* PtPdGeSi (P21/m), (010) surface, 3.6 Å film: RPBE (remark: doubtful: it includes the strain energy of another functional's geometry) surface energy 0.79 J/m²
* wurtzite aluminium phosphide: DFT-PBEsol lattice constant a 3.865 Å, lattice constant c 6.346 Å, density 2.344 g/cm³, mean distance to the nearest neighbour 2.369 Å, shortest distance between two atoms 2.369 Å [measured: AlP (sphalerite, F-43m): density = 2.36 g/cm³ (X-ray density)]
* orthorhombic sodium tantalum oxide (NaTaO$_{3}$) (Cmcm), (100) surface, 7.2 Å slab: DFT-PBE electron affinity 3.48 eV
* beta-GaSe (P63/mmc): r²SCAN+D3(BJ) computed smallest direct gap 1.487 eV [measured: smallest direct gap = 1.97 eV (powder, diffuse reflectance)]
* orthorhombic Ti$_{3}$CoPd$_{2}$Ge$_{3}$(010) surface (Amm2), 11.5 Å slab: PET-OMat-S (machine-learned potential) surface energy 1.79 J/m²
* monoclinic ScIn$_{3}$O$_{6}$ (Cm): MACE-MPA-0 (machine-learned potential) energy of formation -2.15 eV per atom
* rhombohedral ordered CsCl$_{0.5}$Br$_{0.5}$(10$\bar{1}$0) surface (R$\bar{3}$m), 7.4 Å slab: HSE06@PBE electron affinity 1.22 eV
* gallium(II) telluride (GaTe), Te$_{Ga}^{0}$ center in a sheet, 36 atoms per supercell: DFT-PBEsol (remark: doubtful) work function 4.83 eV
* rhombohedral ScSbSeTe$_{2}$ (R3m), free-standing 2D crystal, layer number N = 1: rev-vdW-DF2 (remark: doubtful) ionization potential 5.84 eV
* rhombohedral NaBiSSe (R3m): DFT-PBEsol lowest optical phonon at the zone centre (negative if imaginary) 83.00 cm⁻¹
* trigonal HfSnSSe$_{3}$ (P3m1), V$_{Se}^{0}$ center (site 2 of 3), 24-atom supercell, elemental reference states: revTPSS (remark: doubtful: it includes the strain energy of another functional's geometry) defect formation energy 1.38 eV
* hcp iridium(0001) surface, 15.6 Å slab: MEAM (force field) surface energy 2.75 J/m²